Computed values

LaAuSb2 [P4/nmm] by HSE06 hybrid DFT → computed band gap 0.0 eV; vs lab value: band gap = 0 eV (a metal, no gap)
Mg2Zn3CdS2Se4 [P1, #1], -4.5% biaxial strain in the (100) plane by r2SCAN+SOC → computed smallest direct gap 2.159 eV
CsBaCl3 [P4/mbm, #127], on the lattice of CsSrCl3 by DFT (PBEsol) (remark: without LO-TO splitting) → highest zone-center phonon 275 cm⁻¹
B2 ScIr [Pm-3m, #221] by DFT (PBEsol) → lattice constant a 3.191 Å, density 12.12 g/cm³, mean distance to the nearest neighbour 2.764 Å, mean distance from Sc to its 8 nearest neighbours 2.764 Å; vs lab value: a = 3.205 Å (CsCl type)
PtAlSi [F-43m, #216], on the lattice of PtGaSi by DFT (PBEsol) → phonon-limited resistivity at 300 K 11 μΩ cm
Ba2LaRuO6 [R-3, #148], +2% uniaxial strain along [0001] by PET-OMat-S+D3(BJ) (machine-learned potential) (remark: not the ground state) → energy relative to the unstrained cell 1.807 meV/atom, uniaxial stress, positive in tension 1.706 GPa
Ti5Pd [Cmmm, #65], +2% uniaxial strain along [100] by MEAM (force field) → uniaxial stress, positive in tension 1.754 GPa
GeBiTe2Se [C2, #5], -1% biaxial strain in the (001) plane by rVV10 (remark: without LO-TO splitting) → highest zone-center phonon 272 cm⁻¹
titanium ditelluride (TiTe2) [P6_3/mmc, #194] by rVV10 → volume 28 Å³ per atom; vs lab value: TiTe2 (P-3m1): volume = 26.76 Å³/atom (diffraction)
wurtzite magnesium selenide [P6_3mc, #186], +3.6% biaxial strain in the (11-20) plane by PET-OMat-S (machine-learned potential) → volume 28 Å³ per atom
NiIn2 [Fm-3m] by HSE06 hybrid DFT → volume 20 Å³ per atom
chalcopyrite magnesium silicon arsenide, +0.8% biaxial strain in the (100) plane by r2SCAN meta-GGA (remark: without LO-TO splitting) → highest zone-center phonon 389 cm⁻¹
Bi2Te2Se [Cm, #8] by r2SCAN+D3(BJ) → computed band gap 0.5 eV; vs lab value: Bi2Te2Se (R-3m): band gap = 0.3 eV (n-type)
Mn2PtB2 [Cmmm] by HSE06 hybrid DFT → lowest optical phonon at the zone centre (negative if imaginary) 155.5 cm⁻¹
K3NaSiCN4 [Cm, #8] by r2SCAN meta-GGA → volume 19 Å³ per atom
Zr2AuZn [Cmmm] by MS-PBEl → volume 19 Å³ per atom